Simulation summary

Al2Be15Si2C11 (P3m1)
functional: r2SCAN
volume per atom: 7.8 Å3/atom

VCrKF6 (F-43m)
functional: PBE
volume per atom: 14.3 Å3/atom

hcp Cd (P63/mmc)
functional: r2SCAN
volume per atom: 22.1 Å3/atom
measured: volume = 21.59 Å³/atom (diffraction)

CsPbBr3 (cesium lead bromide) (R-3m)
functional: HSEsol
volume per atom: 41.1 Å3/atom
measured: CsPbBr3 (Pnma): volume = 39.83 Å³/atom (diffraction)

UOS (P4/nmm)
functional: r2SCAN+rVV10
volume per atom: 16.5 Å3/atom
measured: volume = 16.43 Å³/atom (100 K, diffraction)

TcRePb2O6 (Imma)
functional: r2SCAN
volume per atom: 14.1 Å3/atom

Sn4PdCs4 (P42/n)
functional: r2SCAN
volume per atom: 44.1 Å3/atom

Rb2O (rubidium oxide) (Fd-3m)
functional: r2SCAN+rVV10
volume per atom: 32.0 Å3/atom
measured: Rb2O (Fm-3m): volume = 25.52 Å³/atom (diffraction)

CaGa2Se4 (calcium selenogallate) (Pc)
functional: r2SCAN+D3
volume per atom: 26.8 Å3/atom
measured: CaGa2Se4 (Fddd): volume = 25.00 Å³/atom (diffraction)

BiTlO2 (P21/m)
functional: r2SCAN+rVV10
volume per atom: 20.0 Å3/atom

CsTlAl2O4 (Pmc21)
functional: r2SCAN
volume per atom: 16.4 Å3/atom

PtHfSi (Pnma)
functional: PBE
volume per atom: 16.3 Å3/atom
measured: volume = 15.91 Å³/atom (diffraction)

CsFeF5 (P4/mmm)
functional: r2SCAN+U
volume per atom: 18.7 Å3/atom

Li2BeF4 (Fd-3m)
functional: r2SCAN+rVV10
volume per atom: 8.1 Å3/atom
measured: Li2BeF4 (R-3): volume = 10.82 Å³/atom (diffraction)

Li2SrP4O12 (P1)
functional: HSE06
volume per atom: 13.4 Å3/atom

FeNiK2Cl6 (P21/c)
functional: r2SCAN+U+rVV10
volume per atom: 22.6 Å3/atom